Calculated properties

compound	space group	case	method	calculated smallest direct gap [eV]	measured
Mg5ZnS6	C2/m	-	HSE06@PBE	3.301	-
Se	P3121	+2.4% shear, axes [0001] and [11-20]	HSE06@PBE	1.014	unstrained Se (P3221): smallest direct gap = 1.95 eV (at an unstated temperature)
PtSe2	-	sheet	HSEsol	2.223	-
SrCaNF	R3m	+1% isotropic strain within the (0001) plane	PBE	1.940	-
spinel CdY2S4	-	+3% isotropic strain within the (001) plane	LDA	0.835	-
BeCd5S3Se3	P3m1	-	HSE06	1.693	-
GeSi5N8	Pm	+1.5% isotropic strain within the (001) plane	GFN1-xTB (tight binding)	3.958	-
In2PAs	P3m1	+3% biaxial (0001) strain at constant perpendicular cell length	HSEsol	0.310	-
PtSnS4	P3m1	-0.8% isotropic strain within the (0001) plane	WC	1.444	-
Cu2InScO4	P-3m1	on the lattice of Cu2InAlO4	HSEsol	3.439	-
RuSi	F-43m	-	PBEsol	0.453	RuSi (P213): band gap = 0.31 eV (activated resistivity)
Li2O	Fm-3m	-1% biaxial strain in the (111) plane	r2SCAN	6.489	-
Na3As	P63/mmc	-	GW (G₀W₀@PBE)	0.669	-
MgGeO3 ilmenite	-	under 3 GPa	PBE0@PBE	6.735	MgGeO3 (Pbca) at ambient pressure: optical gap = 5.68 eV (polycrystal, 295 K, diffuse reflectance)
ZnTe	F-43m	-1% isotropic strain within the (001) plane	HSE06@PBE	1.922	unstrained ZnTe (zincblende, F-43m): band gap = 2.28 eV (300 K)
ZrHfP2F2	-	2D sheet	HSE06@PBE	1.650	-